| Compound | Space group | Case | Functional | Remark | Volume [Å³/atom] | expt. |
|---|---|---|---|---|---|---|
| CrB-type NiB | - | - | r2SCAN | - | 8 | volume = 8.02 Å³/atom (diffraction) |
| Fe4ZrSi3 | P4/mmm, No. 123 | - | HSE06 | - | 11 | - |
| Si3GeTe4I4 | P1 | -0.75% biaxial strain in the (010) plane | rVV10 | - | 36 | - |
| cubic Na3Sb | Fm-3m, No. 225 | under uniaxial strain of +1% in the [001] direction | LDA | - | 24 | unstrained Na3Sb (P63/mmc): volume = 29.48 Å³/atom (diffraction) |
| Mg2Ti3Ag | P4/mmm, No. 123 | - | PBEsol | doubtful: it relaxed to a cell whose proportions differ from the given one's by over 8% | 18 | - |
| IrPt | R-3m | - | r2SCAN | - | 15 | - |
| In3Se2 | C2/m, No. 12 | - | PBEsol | - | 26 | - |
| Li2LaInTe4 | P2/m, No. 10 | - | PBEsol | - | 28 | - |
| PtNiSi | P3m1, No. 156 | under uniaxial strain of +1.2% in the [1-100] direction | PBEsol | - | 13 | - |
| Cs2Al2P2S | C2/m, No. 12 | - | PBEsol+D3(BJ) | - | 26 | - |
| 1T-PdSe2 | P-3m1, No. 164 | at p = 10 GPa | HSE12s | - | 18 | PdSe2 (Pbca) at ambient pressure: volume = 21.20 Å³/atom (diffraction) |
| Ca6PtAg | Amm2, No. 38 | - | HSE12+SOC | - | 33 | - |
| AlSbSiS | P3m1 | - | r2SCAN+D3(BJ) | - | 25 | - |
| In2AlBAs4 | Amm2 | +1.5% biaxial strain in the (001) plane | PBEsol | - | 23 | - |
| Sr3Ag2PdZn3Ga3 | Cm | - | vdW-DF2 | - | 26 | - |
| Y3CuSnS7 | P63, No. 173 | (0001)-plane biaxial strain: +2% | r2SCAN | - | 22 | - |